Li2HgSnS2Te2 (C2, no. 5), [010], [001] shear strain component = +3.6%
functional: HSE06
average nearest-neighbor distance ⟨d_NN⟩: 2.545 angstrom
minimum first-shell coordination distance d_min of Li: 2.423 angstrom
longest Li–neighbour distance in the first coordination sphere: 2.800 angstrom

zirconium(II) chloride (Fmm2, no. 42)
functional: HSE06+D3
mass per unit volume: 4.111 g/cm³
average nearest-neighbor distance ⟨d_NN⟩: 2.584 angstrom
lattice parameter along the a axis: 3.375 angstrom
b-axis lattice constant: 13.30 angstrom
c lattice constant: 5.834 angstrom
mean distance d_avg of the 6 nearest atoms from the Zr site: 2.585 angstrom

TiMnO3 (R3c)
functional: PBEsol
V/N: 10.5 Å³ per atom
experimental value: TiMnO3 (R-3): volume 10.89 Å³/atom (diffraction)

γ-SeO2 (Pmc21), -3% biaxial strain in the (001) plane
functional: r2SCAN+D3(BJ)
electron band mass: 1.64 m_0